Calculated properties

PET-OMAD-S (machine-learned potential) run on Ta2Pd4Hg3 in C2/m finished: volume = 16.6 A^3/atom
PET-OMAD-S (machine-learned potential) run on ScPd7Ga2 in I4/mmm finished: volume = 15.8 A^3/atom
DFT (PBEsol) run on Fe3Ni2Cu in C2 finished: volume = 10.9 A^3/atom
DFT (PBEsol) run on Cs2GeI4 in I4/mmm finished: volume = 45.2 A^3/atom
hybrid DFT (HSE06) run on Mg2AgInS4 in Fmm2 finished: volume = 23.6 A^3/atom
PET-OMat-S (machine-learned potential) run on Ba2SbAs in Cm finished: volume = 37.8 A^3/atom
PET-OMat-S (machine-learned potential) run on CoPd5HfGe4 in Amm2 finished: volume = 15.8 A^3/atom
DFT (PBEsol) run on YTaN2 in P63/mmc finished: volume = 11.8 A^3/atom
HISS run on Pd3PtSi8 in C2/m finished: volume = 15.5 A^3/atom
PET-MAD-S 1.6 (machine-learned potential) run on ZrTi3N4H4 in I4mm finished: volume = 10.2 A^3/atom
DFT (r2SCAN) run on VCrPt6 in P4/mmm finished: volume = 14.8 A^3/atom
DFT (r2SCAN) run on ZrO2 in Pnma finished: volume = 14.4 A^3/atom; vs measured: ZrO2 (P21/c): volume 11.70 Å³/atom (diffraction)
HISS run on Ba3FeSn2O9 in P-3m1 finished: volume = 13.3 A^3/atom
SevenNet-0 (machine-learned potential) run on Fe8Al2Si in C2/m finished: volume = 11.5 A^3/atom
DFT (PBEsol) run on Ti2MnRh2AuAlGa in I212121 finished: volume = 14.0 A^3/atom
r2SCAN+rVV10 run on PtNi2Te3Se2S in P1 finished: volume = 20.5 A^3/atom